First-principles data

## CoNbSe2 (P-4m2)
LDA results
mean atomic volume: 20 Å³ per atom

## niobium diphosphide (C2/m), +2% biaxial strain in the (001) plane
r²SCAN results
a: 9.049 angstrom
lattice constant b: 3.360 angstrom
c: 7.508 angstrom
volumetric mass density: 5.197 g cm⁻³
average nearest-neighbour interatomic distance: 2.478 angstrom
minimum distance from P to its nearest neighbors: 2.210 angstrom
experimental value: unstrained NbP2 (C2/m): density = 5.392 g/cm³ (X-ray)

## Hg2Cd2MgSe5 (C2)
HSE06 results
energy per atom referenced to the I-4m2 atomic arrangement: 1.530 meV/atom

## ZnPb3STe3 (R3m)
r²SCAN results
elastic tensor component C44: 0.07 GPa

## NbMoS4 (R3m), +4.5% shear strain between [11-20] and [1-100]
HSE06+D3(BJ) results
N(E) within ~0.2 eV of E_F: 0.328 states/eV per atom
E(ε) − E(0): 8.529 meV/atom
shear stress τ: 3.721 GPa

## Ga3In4P6Sb (R3m)
SevenNet-l3i5 (machine-learned potential) results
heat of formation: -0.2 eV per atom

## SnV7 (I4/mmm)
r²SCAN results
K_0: 182 GPa

## C8H28F6N2O4V2 (P-1), at 1 GPa
r2SCAN+D3(BJ) results
a: 6.815 angstrom
lattice constant b: 7.872 angstrom
volumetric mass density: 1.765 g cm⁻³
average nearest-neighbour interatomic distance: 1.206 angstrom
minimum distance from H to its nearest neighbors: 0.985 angstrom
longest H bond length in the first coordination shell: 1.087 angstrom
experimental value: C8H28F6N2O4V2 (P-1): a = 7.012, b = 8.119, c = 9.047 Å (single crystal, single-crystal X-ray diffraction, on the paper's own axes)

## C10H14O4Pd (P-1)
r2SCAN+rVV10+SOC results
directionally averaged hole effective mass (harmonic mean): 1.996 m0

## Al3NiPt2 (P-4m2), at 8 GPa
EAM (force field) results
mean atomic volume: 15 Å³ per atom

## A15 PtMo3
r2SCAN+rVV10 results
mean atomic volume: 15 Å³ per atom
experimental value: volume = 15.50 Å³/atom (diffraction)

## CeSc2In3 (P4/mmm)
PET-OMat-S (machine-learned potential) results
heat of formation: -0.4 eV per atom

## ordered Sr0.75Ca0.25S (P4/mmm)
PET-OMat-S+D3(BJ) (machine-learned potential) results
elastic tensor component C44: 27.06 GPa
ν (Hill average): 0.223
longitudinal sound velocity v_l (polycrystalline): 5.388 km/s
shear sound speed (polycrystalline): 3.218 km/s
elastic-constant Debye temperature T_D: 358.7 K

## Ni12Pd3Mn (P4/mmm)
WC results
net magnetic moment μ: 0.7 μB per atom

## silver aluminium diselenide (P-4m2), +3% biaxial strain in the (001) plane
PET-MAD-S 1.6 (machine-learned potential) results
mean atomic volume: 25 Å³ per atom
experimental value: unstrained AgAlSe2 (I-42d): volume = 23.83 Å³/atom (diffraction)

## InB3NP3 (Pm)
HSEsol results
N(E) within ~0.2 eV of E_F: 0.135 states/eV per atom